DFT results

Formula; Symmetry; System; Theory; Remark; Result; lab value
CaB2Se4; Cccm; on the lattice of CaB2S4; DFT-r2SCAN; -; calculated lowest direct bandgap 1.420 eV; -
YbFe2O4; R-3m; -; DFT-PBEsol; doubtful; atomic volume 11.9 A^3/atom; volume = 12.33 Å³/atom (diffraction)
AuCuCs2Cl2Br4; I4/mmm; -; DFT-PBEsol; -; atomic volume 30.1 A^3/atom; -
UOsGa5; P4/mmm; +1% biaxial strain in the (100) plane; CHGNet 0.3.0 (machine-learned potential); -; "energy difference ΔE with respect to the unstrained lattice 0.475 meV per atom; mean biaxial stress (tension positive) 0.526 GPa"; -
LiFeI4; P2/m; -; rev-vdW-DF2; -; "mean density of states in a window of roughly ±0.2 eV centred on EF 1.002 states/eV per atom; spin polarisation near the Fermi level -28.19 %; max. atomic spin moment ms 3.324 μ_B"; -
Mo2Bi2O7; Fd-3m; -; DFT-r2SCAN; -; max. atomic spin moment ms 1.768 μ_B; -
CrRaS2; P4/nmm; +3% biaxial strain in the (001) plane; TASK; -; net magnetic moment μ 1.00 μB per atom; -
VNiLa2O6; R-3; at 4.5 GPa; PBEsol+SOC; -; "mean density of states in a window of roughly ±0.2 eV centred on EF 0.502 states/eV per atom; max. atomic spin moment ms 1.374 μ_B; largest single-atom μ_orb (magnitude) 0.120 μ_B"; -
Ba2SiS4; Ama2; -; TPSS; -; harmonic mean of the directional hole effective masses 1.299 m_e; -
Al2Mn3PdZr2; P3m1; -; DFT (LDA); doubtful: it includes the strain energy of another functional's geometry; formation enthalpy -0.07 eV atom⁻¹; -
CuZn2La2; C2/m; -; DFT-HSE06; -; atomic volume 23.9 A^3/atom; -
GaCu2Ni3; Cmmm; -; MACE-MPA-0 (machine-learned potential); -; "Hill-averaged shear modulus GH 67.61 GPa; Young's modulus E in the Hill approximation 177.8 GPa; Voigt-Reuss-Hill Poisson ratio ν_VRH 0.314; longitudinal sound speed in the polycrystalline material 5.315 km/s; polycrystalline transverse sound velocity 2.765 km/s; θD from elastic constants 406.1 K"; -
Ba2SbTaO6; R-3; at 6 GPa; PET-OMAD-S (machine-learned potential); -; atomic volume 14.5 A^3/atom; -
Sb4SSeTe4; -; sheet, +1% uniaxial strain along a shortest lattice vector; HSE06@PBE; doubtful; electron affinity 3.99 eV; -
NaS; Cmce; +2.25% shear strain between [100] and [010]; PBE0; -; calculated lowest direct bandgap 3.823 eV; -
ZnP2; R3m; -; DFT-HSE06; -; calculated band gap 0.00 eV; ZnP2 (P41212): band gap = 2.21 eV (optical spectra)
SnCdZn2O4; Imm2; -; r2SCANh; -; calculated lowest direct bandgap 2.316 eV; -
Ba2FeTaO6; P4/mmm; +0.8% biaxial strain in the (001) plane; GAM; not the ground state; "mean density of states in a window of roughly ±0.2 eV centred on EF 0.180 states/eV per atom; spin polarisation near the Fermi level -71.80 %; max. atomic spin moment ms 3.870 μ_B; energy difference ΔE with respect to the unstrained lattice 1.133 meV per atom; mean biaxial stress (tension positive) 1.911 GPa"; -
Ag4Ni3Ir; R3m; -; DFT-PBEsol; -; "mean density of states in a window of roughly ±0.2 eV centred on EF 1.075 states/eV per atom; spin polarisation near the Fermi level -45.93 %; max. atomic spin moment ms 0.594 μ_B"; -
CsMnFeCl6; P-31m; -; DFT-PBEsol; -; formation enthalpy -1.19 eV atom⁻¹; -
trirutile-type Bi2MgO6; -; -; SOGGA; -; formation enthalpy -1.32 eV atom⁻¹; -
LuSb2O4Cl; P4/mmm; -; MACE-MPA-0 (machine-learned potential); -; "elastic stiffness constant C44 28.32 GPa; Voigt-Reuss-Hill Poisson ratio ν_VRH 0.268; longitudinal sound speed in the polycrystalline material 4.552 km/s; polycrystalline transverse sound velocity 2.563 km/s; θD from elastic constants 342.4 K"; -
In4Se5S3; Cm; Cm order with 33% unlike pairs; rVV10; -; calculated band gap 0.00 eV; -
Co2ScO6; P-31m; -; PET-OMat-S (machine-learned potential); -; "elastic stiffness constant C44 88.16 GPa; Voigt-Reuss-Hill Poisson ratio ν_VRH 0.306; longitudinal sound speed in the polycrystalline material 7.396 km/s; polycrystalline transverse sound velocity 3.908 km/s; θD from elastic constants 601.2 K"; -